{"compound": "ordered Ta0.25Nb0.75C", "space_group": "Pmm2, No. 25", "system": "(100) biaxial strain, ε = +2.4%", "method": "PET-MAD-S 1.6 (machine-learned potential)", "energy relative to the unstrained cell [meV/atom]": 22.34, "mean in-plane stress, positive in tension [GPa]": 12.53}
{"compound": "Ga2SiO5", "space_group": "Pnma", "system": "-3% biaxial strain in the (010) plane", "method": "GFN1-xTB (tight binding)", "energy relative to the unstrained cell [meV/atom]": 13.02, "mean in-plane stress, positive in tension [GPa]": -5.873}
{"compound": "BiPb2NbO6", "space_group": "P4/mmm", "method": "DFT-PBEsol", "density of states within about 0.2 eV of the Fermi level [states/eV per atom]": 0.225}
{"compound": "SrRuO3", "space_group": "I4/mcm", "method": "SevenNet-0 (machine-learned potential)", "volume [Å³ per atom]": 12.5, "lab value": "SrRuO3 (Pnma): volume = 12.08 Å³/atom (diffraction)"}